{"compound": "rhombohedral TiS2", "space_group": "R-3m", "system": "fixed HfS2 cell", "method": "mTASK", "computed direct gap E_g,dir [eV]": 1.142}
{"compound": "rhombohedral Cd3Mg2S4Te", "space_group": "R3m", "method": "r²SCAN", "computed direct gap E_g,dir [eV]": 0.858}
{"compound": "monoclinic ZrBa2Li2S5", "space_group": "C2/m", "system": "+1% biaxial strain parallel to (001)", "method": "DSH", "computed direct gap E_g,dir [eV]": 2.821}
{"compound": "triclinic Bi4O7", "space_group": "P-1", "system": "-2% biaxial strain parallel to (001)", "lab value": "unstrained Bi4O7 (P-1): band gap = 1.82 eV (powder, UV-vis diffuse reflectance)", "method": "evGW0@r²SCAN", "computed direct gap E_g,dir [eV]": 2.672}